Calculated properties

When Pt3Au2 (P-3m1) is calculated with WC, the E_f is 0.07 eV atom⁻¹.
We ran DFT-LDA on Cd2Hg2ZnSe5 (R3m, #160) and found that its E_f is -0.40 eV atom⁻¹.
When KLaO2 (P63/mmc, #194) is calculated with optPBE-vdW, the E_f is -2.90 eV atom⁻¹.
We ran DFT-LDA on Ca2LaTaO6 (C2/m, #12) and found that its E_f is -3.47 eV atom⁻¹.
When Zr6AuSn (Pm-3, #200) is calculated with r2SCAN meta-GGA, the E_f is -0.42 eV atom⁻¹.
We ran HSE06 hybrid DFT on VMo3Ga2C2 (P3m1) (remark: doubtful: it includes the strain energy of another functional's geometry) and found that its E_f is -0.27 eV atom⁻¹.
We ran r2SCAN meta-GGA on Ti4Pt4Ge3Si (Amm2, #38) and found that its E_f is -1.00 eV atom⁻¹.
We ran DFT (PBEsol) on Cu2AuAsSe4 (I-42m) and found that its E_f is -0.05 eV atom⁻¹.
When Ga5Al3P8 (R3m, #160) is calculated with DFT (PBEsol), the E_f is -0.47 eV atom⁻¹.
When RbLiTeCl6 (P312) is calculated with PBEsol+D3 (remark: doubtful: it relaxed to a cell whose proportions differ from the given one's by over 8%), the E_f is -1.43 eV atom⁻¹.
We ran revTPSS on orthorhombic PdSn (remark: doubtful: it includes the strain energy of another functional's geometry) and found that its E_f is -0.61 eV atom⁻¹.
When Pd3MoSe5 (R3, #146) is calculated with SOGGA, the E_f is -0.14 eV atom⁻¹.
We ran revTPSS on Sr2YLaIr (P4/mmm, #123) and found that its E_f is 0.11 eV atom⁻¹.
When CaAlSiO4F (C2/c, #15) is calculated with PBEsol+D3, the E_f is -3.33 eV atom⁻¹. When it is measured, the formation enthalpy is -2733 kJ/mol (298.15 K, thermodynamic retrieval using the calorimetric entropy).
When Y2Cu2GeSn (P3m1, #156) is calculated with rMS-RPBEl, the E_f is -0.68 eV atom⁻¹.
We ran optB88-vdW on AgCu5 (P4/mmm) and found that its E_f is 0.05 eV atom⁻¹.